With r²SCAN+U, we obtain for Ba2MnTeO6 (#225) a largest atomic magnetic moment of 4.22 μB, a saturation magnetic polarisation Js of 0.00 T and a magnetic energy difference ΔE = E_other − EFM (lowest-energy other order) of -31 meV per magnetic atom. In the lab, it shows an ordered moment of 4.34 μB (for Mn, 2.1 K, neutron powder diffraction).